First-principles data

formula & space group & system & measured & method & calculated bandgap energy [eV] \\
\hline
titania & P42/nmc & - & TiO2 (phase not stated): band gap = 3.1 eV (approximate) & HSEsol & 3.92 \\
ordered Mg0.75Zn0.25O & Pm-3m & - & - & PBEsol & 2.19 \\
K2ClBr & P4mm & - & - & LDA & 4.35 \\
Cu2AlGaO4 & P312 & - & CuAl0.5Ga0.5O2 (alloy, R-3m): band gap = 2.84 eV (optical absorption) & PBE0 & 3.74 \\
LiAg2SbI6 & P4/m & - & - & HSE06 & 0.42 \\
HfTi3Si4 & Pm & +3% uniaxial strain along [010] & - & PBE & 0.00 \\
ZrSnHf2Si2O12 & C2 & uniaxial strain ε = -3% along [010] & - & PBE & 4.04 \\
BC2N & P2221 & (010) in-plane biaxial strain of -2.4% & unstrained BC2N (phase not stated): band gap = 2.1 eV (indirect, high-resolution EELS) & PBE0 & 4.12 \\
Sr2CaGa3Sn3H3 & R3 & - & - & HSE03 & 0.74 \\
PtSnWS6 & P3m1 & - & - & rev-vdW-DF2 & 0.00 \\
HfTaMoC3 & C2/c & - & - & vdW-DF-cx & 0.00 \\
WSSe & P-3m1 & uniaxial strain ε = -2.4% along [1-100] & WSSe (P3m1): optical gap = 1.89 eV (film, 1 layer, 4 K, reflectance contrast and photoluminescence) & LDA & 0.66 \\